{"compound": "orthorhombic CoLaSr", "space_group": "#63", "method": "DFT (PBEsol)", "volume [Å^3/atom]": 30.6}
{"compound": "tetragonal AlGa₄Fe", "space_group": "#140", "method": "PET-OMat-S (machine-learned potential)", "volume [Å^3/atom]": 16.0}
{"compound": "Mn3P", "space_group": "I-4", "experimental value": "volume 12.13 Å³/atom (diffraction)", "method": "SevenNet-0 (machine-learned potential)", "volume [Å^3/atom]": 10.8}
{"compound": "monoclinic PtIrGe₂Si₂", "space_group": "#12", "method": "DFT (r2SCAN)", "volume [Å^3/atom]": 16.6}
{"compound": "orthorhombic Al₃Cu₂CoZrLi₂", "space_group": "#38", "method": "SG4", "volume [Å^3/atom]": 14.4}
{"compound": "trigonal ZnRuFeBa₃O₉", "space_group": "#156", "method": "DFT (r2SCAN)", "remark": "not the ground state", "volume [Å^3/atom]": 12.8}
{"compound": "tetragonal Ag₃Sc₂", "space_group": "#139", "method": "PET-OMat-S (machine-learned potential)", "volume [Å^3/atom]": 19.6}
{"compound": "orthorhombic Ga₂SbAs", "space_group": "#65", "method": "DFT (PBEsol)", "volume [Å^3/atom]": 27.2}
{"compound": "orthorhombic Ag₂CaSiSe₄", "space_group": "#23", "method": "r²SCAN+D3(BJ)", "volume [Å^3/atom]": 23.7}
{"compound": "HfCoAl", "space_group": "P-62m", "method": "DFT (r2SCAN)", "volume [Å^3/atom]": 15.2}
{"compound": "tetragonal In₄Mo₂Sc", "space_group": "#139", "method": "MACE-MPA-0 (machine-learned potential)", "volume [Å^3/atom]": 20.3}
{"compound": "monoclinic Hg₂Zn₂STe₃", "space_group": "#8", "method": "DFT (r2SCAN)", "volume [Å^3/atom]": 29.5}
{"compound": "BaNi2Si", "space_group": "R-3m", "method": "MACE-MPA-0 (machine-learned potential)", "volume [Å^3/atom]": 20.3}
{"compound": "tetragonal Al₂Ta₂Hf", "space_group": "#127", "method": "DFT (PBEsol)", "volume [Å^3/atom]": 17.4}
{"compound": "Mg3HfZr2N6", "space_group": "C2/m", "method": "PET-OMat-S (machine-learned potential)", "volume [Å^3/atom]": 11.5}
{"compound": "orthorhombic Au₂Cs₄AsP", "space_group": "#38", "method": "DFT (PBEsol)", "volume [Å^3/atom]": 34.0}